Within SCAN, Be2SSe [P-4m2] (+2% biaxial strain in the (100) plane) is found to have a cell volume per atom of 16.2 Å³/atom.
Within HISS, SrMgZnGa2 [I-4m2] is found to have a lowest zone-center optical phonon frequency (negative if imaginary) of 96.82 1/cm.
Ti2Ru3Al [P4/mmm, tetragonal] was studied in HISS, where its cell volume per atom equals 13.7 Å³/atom.
Within DFT-LDA, LiNi2AsP [Cmcm] (remark: doubtful: it includes the strain energy of another functional's geometry) is found to have a ΔE_mix vs. I4/mmm LiNi2P2 and I4/mmm LiNi2As2 of 8.702 meV atom⁻¹.
Within r2SCAN0, MgCu2SnTe3Se [Cm] is found to have a cell volume per atom of 28.2 Å³/atom.
Within DFT (PBEsol), CaMg7SeSTe6 [Pm, monoclinic] is found to have a B_0 of 38 GPa.
3R-AgInO2 (uniaxial [1-100] strain of -1.2%) was studied in GW (G0W0@r2SCAN), where its calculated energy gap equals 1.69 eV. In the lab, AgInO2 (R-3m) shows an optical gap of 2.1 eV (from a Tauc plot, at an unstated temperature, by diffuse reflectance, on a powder).
Within SevenNet-0 (machine-learned potential), Ag2ZnPbO4 [I-4, tetragonal] is found to have a ΔE_f of -0.65 eV/atom.
CoAlGe [P4/nmm, tetragonal] (biaxially strained by +2% in the (110) plane, cell otherwise fixed) was studied in DFT-LDA, where its density of states within about 0.2 eV of the Fermi energy equals 0.515 states/eV per atom, its DOS spin polarization near E_F equals 13.69 % and its largest single-site spin moment (m_max) equals 0.435 μ_B.
Sc7InO12 [Pm, monoclinic] was studied in r2SCAN meta-GGA (remark: doubtful: the cell and its end members may not have kept one structure), where its ΔE_mix vs. Pnma Sc2O3 and Pnma In2O3 equals 6.973 meV atom⁻¹.
Within r2SCAN meta-GGA, AgLu2AsSe2 [I-4m2, tetragonal] is found to have a volumetric mass density of 6.388 g/cm³, a mean nearest-neighbour distance of 2.680 Å, an a of 4.467 Å, a cell parameter along the c axis of 17.99 Å and a Lu-site bond length averaged over the 4 nearest neighbours of 2.700 Å.
Within HSE06 hybrid DFT, Nb3VC2N2 [R-3m, rhombohedral] (remark: doubtful: it includes the strain energy of another functional's geometry) is found to have a ΔE_f of -0.82 eV/atom.